AgS (space group C2/c), -2.4% (001) biaxial strain / DFT-PBEsol / near-Fermi-level density of states (DOS, window half-width ≈ 0.2 eV): 0.365 states/eV per atom / ⟨vF⟩: 5.864 10⁵ m/s / strain-induced change in total energy: 4.426 meV per atom / mean in-plane normal stress in the tension-positive convention: -1.486 GPa
marcasite FeS2, uniaxially strained by +0.8% along [001] / PET-MAD-S 1.6+D3(BJ) (machine-learned potential) / V/N: 13 Å³ per atom [lab value: unstrained FeS2 (Pnnm): volume 13.61 Å³/atom (diffraction)]